Pb<sub>2</sub>SrI<sub>6</sub> (space group C2/m); DFT-LDA; calculated band gap: 2.07 eV
ReCs<sub>3</sub>O<sub>4</sub> (space group I-42m); hybrid DFT (HSE06); calculated band gap: 3.15 eV
Co2P2O7 (space group C2/m), (110) surface, 10.0 Å film; r2SCAN+rVV10; calculated band gap: 1.58 eV
ordered InAs<sub>0.5</sub>Sb<sub>0.5</sub> (space group P4/nmm), (1 0 0) facet, 11.3 Å slab; HISS; calculated band gap: 0.00 eV [measured: InAs0.5Sb0.5 (alloy, zinc blende, F-43m): band gap = 0.11 eV (film, 5 K, magneto-infrared transmission)]
Fe2PdNi6 (space group C2/m); DFT-LDA; calculated band gap: 0.00 eV
IrRu<sub>3</sub> (space group Pmmn), (1 0 0) facet, 4.3 Å slab; DFT (PBEsol); calculated band gap: 0.00 eV
MnScSi (space group P4/nmm), (1 0 0) facet, 5.6 Å slab; PBEsol+DMFT; calculated band gap: 0.00 eV
In4P3Sb, (11-20) film, about 11 Å thick ({110} on the underlying cubic axes); hybrid DFT (HSE06); calculated band gap: 1.27 eV
K2NaUCl6 (space group Fm-3m); PBEsol+SOC (remark: doubtful: the gap is so narrow that the bands may be crossed or inverted); calculated band gap: 0.09 eV
EuOBr (space group P4/nmm), (1 0 0) facet, 9.9 Å slab; hybrid DFT (HSE06) (remark: doubtful); calculated band gap: 1.88 eV
Cu<sub>8</sub>P (space group I4/mmm), (1 0 0) facet, 3.8 Å slab; vdW-DF2; calculated band gap: 0.00 eV
Ir<sub>5</sub>Ti (space group Cmmm), (1 0 0) facet, 7.6 Å slab; hybrid DFT (HSE06); calculated band gap: 0.00 eV
Ga<sub>2</sub>MoNb<sub>2</sub> (space group P4/mbm), (1 0 0) facet, 6.7 Å slab; HISS; calculated band gap: 0.00 eV
Sn<sub>6</sub>InCu<sub>3</sub>Au<sub>2</sub> (space group P-3m1), (10-10) facet, 7.4 Å slab; WC; calculated band gap: 0.00 eV
IrRh2NiAl4 (space group R-3m), (10-10) surface, 3.6 Å film; HISS; calculated band gap: 0.00 eV
Au<sub>5</sub>Y<sub>4</sub>La (space group P4/mmm), (1 1 0) facet, 10.0 Å slab; hybrid DFT (HSE06); calculated band gap: 0.00 eV